DFT results

Formula & Symmetry & Theory & Calculated band gap [eV] & measured \\
\hline
Mg3SeS2 & P-3m1 & HSE06 & 2.96 & - \\
CaCdO2 & Pmma & HSE06 & 2.24 & Cd0.5Ca0.5O (alloy, Fm-3m): optical gap 2.83 eV \\
Pb2O3 (lead sesquioxide) & P2_1/c & DD-RSH-CAM with spin-orbit coupling & 2.39 & - \\
Ruddlesden-Popper Ba2ZrO4 & I4/mmm & HSE06 & 4.61 & - \\
Sc2SnTe4 & C2/m & HSE06 & 1.24 & - \\
Ba2TeCl2 & P-3m1 & r2SCAN & 3.28 & - \\
KAg2SbS4 & I-42m & HSE06 & 1.27 & - \\
Cu2CdGeTe2S2 & C2 & HSE06 & 1.10 & - \\